Formula & Space group & System & Functional & Remark & Result & experimental value \\
\hline
Cs$_{2}$BiOF$_{5}$ & No. 107 & cell parameters taken from Cs$_{2}$SbOF$_{5}$ & GW (G0W0 from HSE06) & - & computed electronic band gap 5.7 eV & - \\
MgZnO$_{2}$ & No. 160 & - & PET-MAD-S 1.6+D3(BJ) (machine-learned potential) & - & orientation-averaged phonon thermal conductivity at 300 K 46.44 W/m-K; phonon thermal conductivity perpendicular to the c-axis at 300 K 52.55 W/m-K; c-axis lattice thermal conductivity at 300 K 34.22 W/m-K; directionally averaged lattice thermal conductivity at 300 K without isotope scattering 50.81 W/m-K & - \\
Ti$_{5}$Cr & No. 123 & - & LDA & doubtful: it includes the strain energy of another functional's geometry & heat of formation 0.1 eV atom⁻¹ & - \\
Mg$_{3}$HgS$_{3}$Se & No. 8 & - & r2SCAN & - & computed electronic band gap 2.0 eV & - \\
BeAuVO$_{4}$ & No. 82 & - & r²SCAN-L & - & cell volume per atom 13 Å3/atom & - \\
YAgGe & No. 186 & - & LDA & - & heat of formation -0.7 eV atom⁻¹ & - \\
MoRu$_{3}$ & No. 194 & - & SevenNet-l3i5 (machine-learned potential) & without LO-TO splitting & highest-frequency Γ mode without LO–TO splitting 218 cm^-1 & - \\
Y2ScIn3Se6 & C2/m & - & PBEsol & doubtful: it relaxed to a cell whose proportions differ from the given one's by over 8% & cell volume per atom 26 Å3/atom & - \\
Hf$_{6}$Te$_{3}$Se & No. 38 & - & HSE12s & - & density of states within about 0.4 eV of the Fermi energy 0.351 states/eV per atom & - \\
TiPtAl & No. 194 & ε_[11-20] = +1.2%, uniaxial & PBEsol & without LO-TO splitting & highest-frequency Γ mode without LO–TO splitting 340 cm^-1 & - \\
Cu$_{3}$VS$_{3}$Te & No. 160 & - & PBEsol & - & bulk modulus K 48 GPa & - \\
ScCu$_{4}$Ga & No. 216 & - & PBEsol & - & heat of formation -0.3 eV atom⁻¹ & - \\
Na2VI3F & Immm & - & r2SCAN & - & largest local spin magnetic moment μ$_{spin}$ 2.362 Bohr magnetons & - \\
VMn2Al & Fm-3m & - & PBEsol & doubtful & magnetic moment per atom 0.5 μ_B/atom & saturation moment per atom 0.485 μB (L21, 5 K) \\
K2CuAs & Cmcm & - & r²SCAN+D3(BJ) & - & cell volume per atom 27 Å3/atom & - \\
CdSiTeO$_{6}$ & No. 149 & - & HSE06 & - & cell volume per atom 11 Å3/atom & - \\
Ti$_{3}$S$_{2}$Se$_{3}$Te & No. 156 & - & rVV10 & - & heat of formation -1.1 eV atom⁻¹ & - \\
Heusler TiCo2Al & Fm-3m & - & PBEsol & - & length of lattice vector a 5.758 angstrom; ρ 6.704 g/cm³; average distance from each atom to its closest neighbor 2.493 angstrom & a = 5.847 Å (L2_1 (Heusler)) \\
Cd2SnPbPSb3 & P1 & - & LAK & - & density of states within about 0.4 eV of the Fermi energy 0.090 states/eV per atom & - \\
magnesium tin nitride & No. 156 & - & r2SCAN & - & cell volume per atom 14 Å3/atom & - \\
In$_{5}$Ni & No. 123 & - & r2SCAN & - & density of states within about 0.2 eV of the Fermi energy 0.525 states/eV per atom & - \\
LiIn$_{3}$ & No. 139 & - & r²SCAN+rVV10 & - & cell volume per atom 23 Å3/atom & - \\
IrPt$_{3}$ & No. 221 & cell parameters taken from IrRh$_{3}$ & r2SCAN & - & density of states within about 0.2 eV of the Fermi energy 1.258 states/eV per atom; intraband plasma frequency ω$_{p}$ (isotropic average) 9.016 eV; ρ$_{0λ}$ averaged over transport directions 3.888 10⁻¹⁶ Ω m² & - \\
SrAuIn$_{2}$Ge & No. 107 & - & PBEsol & - & frequency of the lowest Γ-point optical mode (negative values denote imaginary frequencies) 52.75 cm^-1 & - \\
BaSrZn2Si2 & P-3m1 & - & HSE12 & doubtful: the k-mesh, or the interpolation on it, may be too coarse & density of states within about 0.2 eV of the Fermi energy 0.098 states/eV per atom & - \\
Zr4Si4SeS3 & I4mm & - & LDA & - & ΔE$_{mix}$ vs. P4/nmm ZrSiS and P4/nmm ZrSiSe 9.856 meV/atom & - \\
Ta4Pd & Fmmm & - & HSE06 & without LO-TO splitting & highest-frequency Γ mode without LO–TO splitting 181 cm^-1 & - \\
In$_{4}$AlN$_{5}$ & No. 160 & - & r2SCAN & - & cell volume per atom 15 Å3/atom & - \\
AuIn2 & Fm-3m & - & HISS & - & computed electronic band gap 0.0 eV & band gap 0 eV (a metal, no gap) \\
CdHg$_{3}$Se$_{2}$Te$_{2}$ & No. 35 & - & PBEsol & - & frequency of the lowest Γ-point optical mode (negative values denote imaginary frequencies) 16.48 cm^-1 & - \\
TiTaNi$_{2}$Al$_{4}$ & No. 25 & ε_[001] = -2%, uniaxial & HSE03+SOC & - & cell volume per atom 14 Å3/atom & - \\
monocalcium aluminate & No. 11 & +0.8% equibiaxial strain in (001) & PBEsol & - & E$_{strain}$ 1.582 meV/atom; direction-averaged in-plane stress σ$_{ip}$ (positive for tension) 3.033 GPa & - \\